Calculations on the (100) surface of tetragonal MgPt5Al2 in I4/mmm, tetragonal (10.0 Å thick) with GGA-PBEsol yield a DOS near E_F (about ±0.2 eV) of 0.477 states/eV per atom.
With r2SCAN meta-GGA, we obtain for substitutional Hf on the Ti site in tetragonal TiVAl2 in P4/mmm, tetragonal (1/9 substitution) a unit-cell edge length a of 2.742 Å, a length of lattice vector c of 8.067 Å, an average of the 12 shortest interatomic distances from the doping site of 2.849 Å and a relative change in volume per atom of 0.969 %.
Experimentally, ZrSe2 (P-3m1) has an ionisation energy of 6.12 eV (single crystal, (001) face, photoemission). Calculations on a 2D form of hexagonal ZrSe2 in P63mc, hexagonal (3-layer) with r2SCAN+D3(BJ) (remark: doubtful) yield an E_vac − E_VBM of 5.98 eV.
Calculations on Ca2HgBr6 in C2/m with rVV10 (remark: doubtful) yield a calculated max. energy gap near E_F of 1.658 eV.
Calculations on monoclinic Se2PtS6 in C2/m, monoclinic with PET-MAD-S 1.6+D3(BJ) (machine-learned potential) yield a frequency of the highest optical mode at Γ in the computed cell of 353.6 cm⁻¹.
Calculations on neutral antisite vanadium on the P sublattice in a sheet of VPO5 (28 atoms per supercell) with GGA-PBEsol yield an electron affinity χ of 6.05 eV.
With evGW@r2SCAN, we obtain for substitutional Pd on the Zn site in ilmenite-type ZnGeO3 in R-3, rhombohedral (1/8 substitution) a calculated max. energy gap near E_F of 3.633 eV and a calculated gap between the highest occupied and lowest unoccupied levels of 3.633 eV.
With r2SCAN+SOC, we obtain for rhombohedral Y5Zr3N8 in R-3m, rhombohedral a DOS near E_F (about ±0.4 eV) of 0.207 states/eV per atom.
With SevenNet-l3i5 (machine-learned potential), we obtain for orthorhombic Sr2PdNiAs4 in Amm2, orthorhombic (remark: without LO-TO splitting) a highest-frequency Γ mode without LO–TO splitting of 216 cm⁻¹.
With HSE06+D3(BJ), we obtain for neutral antisite vanadium on the W sublattice (site 2 of 2) in monoclinic WVS2Se2 in Pm, monoclinic (24 atoms per supercell) a M_tot per cell of 4.996 Bohr magnetons and a maximum local spin moment of 1.133 Bohr magnetons.
With BEEF-vdW, we obtain for a (100) slab of SrAuBi2 (thickness ≈ 7 Å, indices referred to the ordered cell, Eu substituted for the outermost Sr) (remark: doubtful) a DOS near E_F (about ±0.2 eV) of 0.692 states/eV per atom.
With GGA-PBEsol, we obtain for a neutral Zn vacancy defect in rhombohedral LaAg2Zn in R-3m, rhombohedral (32-atom supercell, elemental reference states) a formation enthalpy of 1.19 eV.
Calculations on the (010) surface of monoclinic Hf3ZrC2N2 in C2/m, monoclinic (4.9 Å thick) with r2SCAN+SOC yield a WF of 3.34 eV.
With r2SCAN meta-GGA, we obtain for tetragonal YNpSb2 in P4/mmm, tetragonal an atomic volume of 31.0 Å3/atom.
With DFT-LDA, we obtain for the (110) surface of tetragonal Co4Zn in I4/m, tetragonal (11.8 Å thick) a net magnetic moment μ of 1.21 Bohr magnetons per atom.
With PET-OMAD-S (machine-learned potential), we obtain for the (110) surface of tetragonal CdSnBi2 in I-42d, tetragonal (9.5 Å thick) a surface energy of 0.32 J/m2.